| formula | symmetry | case | functional | computed VBM–CBM gap [eV] | measured |
|---|---|---|---|---|---|
| C16H10HgN4S4 | C2, No. 5 | -2.4% biaxial strain in the (001) plane, other dimensions held | HSE06+D3 | 3.5 | - |
| C12H6N2O2S2 | P21/c | at 2 GPa | HSE06+D3(BJ) | 1.5 | - |
| BaInO6SrV | F-43m, No. 216 | - | HSE06 | 3.1 | - |
| Na3ScCl6 | R-3 | - | DD-RSH-CAM | 8.3 | - |
| CoNi3Pt12 | P4/mmm, No. 123 | - | PBEsol+DMFT | 0.0 | - |
| C2Ge3Si3 | Pmm2, No. 25 | - | PBEsol | 0.0 | - |
| Ag2MgO4Si | I-4, No. 82 | at 4 GPa | optB88-vdW | 0.8 | - |
| Al2In2PbSrTe8 | P422, No. 89 | - | HSE06 | 1.5 | - |
| stannite Cu2HgS4Sn | - | -3% biaxial strain in the (001) plane | r2SCAN-L | 0.0 | unstrained Cu2HgS4Sn (I-42m): band gap = 0.83 eV (powder, UV/Vis/NIR diffuse reflectance) |
| Al6As3GaP4 | R3m, No. 160 | - | r2SCAN | 1.4 | - |
| AgHfPd | I4mm, No. 107 | - | WC | 0.0 | - |
| NiS3Y | Pnma, No. 62 | - | PBEsol+DMFT | 0.0 | - |